DFT results

With DFT (r2SCAN), we obtain for sodalite-type Ca4Al6O13 a largest phonon frequency in the Brillouin zone of 907 cm-1, a maximum ωLO(Γ) of 907 cm-1, a phonon band center of 431 cm-1, a Debye characteristic temperature from the first moment of the phonon spectrum of 826 K, a largest frequency gap in the phonon band structure of 33 cm-1 and a ZPE of 80.1 meV/atom.
Calculations on C2H14CuF8N2O4V2 in P-1, triclinic with r2SCAN+U+rVV10 yield a largest phonon frequency in the Brillouin zone of 3478 cm-1, a maximum ωLO(Γ) of 3478 cm-1, a phonon band center of 985 cm-1, a Debye characteristic temperature from the first moment of the phonon spectrum of 1889 K, a largest frequency gap in the phonon band structure of 1382 cm-1 and a ZPE of 183.2 meV/atom.
With DFT (r2SCAN), we obtain for rorisite (CaClF) in P4/nmm, tetragonal a largest phonon frequency in the Brillouin zone of 440 cm-1, a maximum ωLO(Γ) of 440 cm-1, a phonon band center of 212 cm-1, a Debye characteristic temperature from the first moment of the phonon spectrum of 406 K, a largest frequency gap in the phonon band structure of 0 cm-1 and a ZPE of 39.4 meV/atom.
With DFT (r2SCAN), we obtain for Ba3 P6 Si4 in P21/m, monoclinic a largest phonon frequency in the Brillouin zone of 502 cm-1, a maximum ωLO(Γ) of 502 cm-1, a phonon band center of 240 cm-1, a Debye characteristic temperature from the first moment of the phonon spectrum of 460 K, a largest frequency gap in the phonon band structure of 23 cm-1 and a ZPE of 44.6 meV/atom.
Calculations on Br9 K3 Mo2 in P63/m, hexagonal with r2SCAN+U+rVV10 yield a largest phonon frequency in the Brillouin zone of 258 cm-1 and a maximum ωLO(Γ) of 256 cm-1.
With DFT (r2SCAN), we obtain for Pd3 Rb2 S4 in Fmmm, orthorhombic a largest phonon frequency in the Brillouin zone of 356 cm-1, a phonon band center of 174 cm-1, a Debye characteristic temperature from the first moment of the phonon spectrum of 333 K, a largest frequency gap in the phonon band structure of 42 cm-1, a ZPE of 32.3 meV/atom and a specific heat capacity at constant volume cV (T = 298 K) of 0.336 J g⁻¹ K⁻¹.
With DFT (r2SCAN), we obtain for Nb4NiSi in P4/mcc a largest phonon frequency in the Brillouin zone of 442 cm-1, a phonon band center of 208 cm-1, a Debye characteristic temperature from the first moment of the phonon spectrum of 400 K, a largest frequency gap in the phonon band structure of 0 cm-1, a ZPE of 38.7 meV/atom and a specific heat capacity at constant volume cV (T = 298 K) of 0.297 J g⁻¹ K⁻¹. As measured, Nb4NiSi (P4/mcc) has a Debye temperature of 415 K (calorimetric, heat capacity).
With DFT (r2SCAN), we obtain for Cr3 Rb1 S5 in C2/m, monoclinic a largest phonon frequency in the Brillouin zone of 388 cm-1, a maximum ωLO(Γ) of 382 cm-1, a phonon band center of 231 cm-1, a Debye characteristic temperature from the first moment of the phonon spectrum of 443 K, a largest frequency gap in the phonon band structure of 0 cm-1 and a ZPE of 43.0 meV/atom.
Calculations on O6 Rh2 W1 in P42/mnm, tetragonal with DFT (r2SCAN) (remark: has imaginary modes; may be too low, without LO-TO splitting) yield a largest phonon frequency in the Brillouin zone of 826 cm-1.
Calculations on Ba1 Mg5 Si3 in Cmcm, orthorhombic with DFT (r2SCAN) (remark: may be too low, without LO-TO splitting) yield a largest phonon frequency in the Brillouin zone of 372 cm-1.
With DFT (r2SCAN), we obtain for Rb2ThSi3O9 in P63/m a largest phonon frequency in the Brillouin zone of 1121 cm-1, a phonon band center of 417 cm-1, a Debye characteristic temperature from the first moment of the phonon spectrum of 801 K, a largest frequency gap in the phonon band structure of 155 cm-1, a ZPE of 77.6 meV/atom and a specific heat capacity at constant volume cV (T = 298 K) of 0.418 J g⁻¹ K⁻¹.
With DFT (r2SCAN), we obtain for Hf1 Pd5 Si1 in P4/mmm, tetragonal a largest phonon frequency in the Brillouin zone of 364 cm-1, a phonon band center of 169 cm-1, a Debye characteristic temperature from the first moment of the phonon spectrum of 325 K, a largest frequency gap in the phonon band structure of 82 cm-1, a ZPE of 31.5 meV/atom and a specific heat capacity at constant volume cV (T = 298 K) of 0.222 J g⁻¹ K⁻¹.